{"formula": "In", "sg": "I4/mmm", "xc": "PBE", "volume [Å³ per atom]": 27.5, "observed": "volume = 26.02 Å³/atom (diffraction)"}
{"formula": "layered CoLiO2", "sg": "R-3m", "case": "(0001)-plane biaxial strain: +0.75%", "xc": "PBEsol", "volume [Å³ per atom]": 8.0, "observed": "unstrained CoLiO2 (R-3m): volume = 8.04 Å³/atom (298 K, diffraction)"}
{"formula": "SnGaSrH", "sg": "P3m1", "case": "uniaxially strained by +1.5% along [0001]", "xc": "PBEsol", "calculated smallest direct gap [eV]": 0.599}
{"formula": "Ge2SiC", "sg": "P-4m2", "case": "uniaxially strained by -3% along [001]", "xc": "PBEsol", "calculated band gap [eV]": 0.00}
{"formula": "zinc-blende ZnS", "sg": "F-43m", "case": "(001)-plane biaxial strain: -2%", "xc": "PBEsol", "shear modulus (Hill average) [GPa]": 34.10, "Young's modulus (Hill average) [GPa]": 90.31, "energy relative to the unstrained cell [meV/atom]": 5.367, "Poisson's ratio (Hill average)": 0.324, "longitudinal speed of sound in a polycrystal [km/s]": 5.526, "observed": "unstrained ZnS (F-43m): shear modulus = 30.9 GPa (isotropic average of measured elastic constants); unstrained ZnS (sphalerite, F-43m): Poisson's ratio = 0.31 (isotropic polycrystal average), longitudinal speed of sound = 5.38 km/s; unstrained ZnS (zincblende, F-43m): Young's modulus = 75 GPa"}
{"formula": "NaNCO", "sg": "R3m", "case": "(0001)-plane biaxial strain: +2%", "xc": "SevenNet-0 (machine-learned potential)", "volume [Å³ per atom]": 15.2, "observed": "unstrained NaNCO (R3m): volume = 13.93 Å³/atom (diffraction)"}
{"formula": "Na4H3I", "sg": "Pm-3m", "xc": "PBE", "bulk modulus [GPa]": 18}
{"formula": "RuTaNbC", "sg": "P-6m2", "xc": "PET-MAD-S 1.6 (machine-learned potential)", "remark": "without LO-TO splitting", "highest zone-center phonon frequency [cm⁻¹]": 589}
{"formula": "BN", "sg": "Fmm2", "case": "under 1 GPa", "xc": "rev-vdW-DF2", "lattice constant a [Å]": 2.512, "lattice constant b [Å]": 6.433, "lattice constant c [Å]": 4.343, "density [g/cm³]": 2.349, "mean distance to the nearest neighbour [Å]": 1.449, "shortest distance from B to its first shell of neighbours [Å]": 1.449, "observed": "BN (phase not stated) at ambient pressure: density = 2.25 g/cm³ (300 K)"}
{"formula": "GaAlBa", "sg": "P-6m2", "xc": "r2SCAN", "formation energy [eV per atom]": -0.44}
{"formula": "kotulskite (PdTe)", "sg": "P6_3/mmc", "xc": "PET-OMAD-S (machine-learned potential)", "volume [Å³ per atom]": 21.1, "observed": "volume = 21.17 Å³/atom (diffraction)"}
{"formula": "Ti2AlC MAX phase", "sg": "P63/mmc", "case": "+0.75% biaxial strain in the (0001) plane", "xc": "PBE", "volume [Å³ per atom]": 14.1}
{"formula": "SiPt", "sg": "Pmma", "xc": "PBE", "formation energy [eV per atom]": -0.21, "observed": "SiPt (Pnma): formation enthalpy = -120 kJ/mol, or -0.62 eV/atom (298.15 K)"}
{"formula": "CsCl-type AlIr", "case": "under 6 GPa", "xc": "r2SCAN", "mean Fermi velocity [10⁵ m/s]": 4.356, "Drude plasma energy (mean over directions) [eV]": 4.370, "resistivity times mean free path, ρλ (mean over directions) [10⁻¹⁶ Ω m²]": 24.15}
{"formula": "SiC", "sg": "P3m1", "case": "(0001)-plane biaxial strain: -1.5%", "xc": "PBE+D3(BJ)", "energy relative to the unstrained cell [meV/atom]": 8.692, "mean in-plane stress, positive in tension [GPa]": -8.970}
{"formula": "AlAs", "xc": "PBEsol", "volume [Å³ per atom]": 22.9, "observed": "volume = 22.67 Å³/atom (diffraction)"}